We ran hybrid DFT (HSE06) on InTe [Fm-3m] and found that its calculated bandgap energy is 0.00 eV. Measurements on InTe (tetragonal TlSe-type, I4/mcm) find a band gap of 0.4 eV (77 K, scanning tunnelling spectroscopy).